DFT results

crystal & space group & case & method & remark & result & lab value \\
\hline
Y2Se3 & C2/c & - & DFT (r2SCAN) & - & mean nearest-neighbour (NN) distance of selenium for a coordination number of 4 2.860 Å & - \\
L12 Pt3Ti & - & +2% [111] uniaxial strain & DFT-PBEsol & - & volume per atom 15.0 A^3/atom & unstrained Pt3Ti (Pm-3m): volume 14.80 Å³/atom (diffraction) \\
La2TiNbGe2 & P-4m2 & +2% biaxial strain in the (001) plane, other dimensions held & HISS & - & min. optical phonon freq. at Γ (imag. as negative) 80.50 cm⁻¹ & - \\
trigonal NiO6SrTe & P312 & (0001) in-plane biaxial strain of +3.6% & hybrid DFT (HSE06) & - & theoretical E_g^dir 3.008 eV & - \\
In3AsSb2 & Pmm2 & - & DFT-PBEsol & without LO-TO splitting & maximum zone-center phonon frequency (no LO-TO splitting) 206 cm⁻¹ & - \\
hexagonal CRuTa & P-62m & in the ZrRuC lattice & WC & - & electronic DOS in a window of about ±0.2 eV centered on the Fermi energy 0.594 states/eV per atom & - \\
CdGaAsSe & R3m & - & hybrid DFT (HSE06) & - & theoretical E_g^dir 1.030 eV & - \\
monoclinic AlB3N4 & Cm & - & hybrid DFT (HSE06) & - & density 3.292 g/cm³; mean NN distance 1.576 Å; cell length a 9.552 Å; unit cell dimension b 2.653 Å; cell parameter along the c axis 4.648 Å; lattice angle β of the conventional cell 98.59 ° & - \\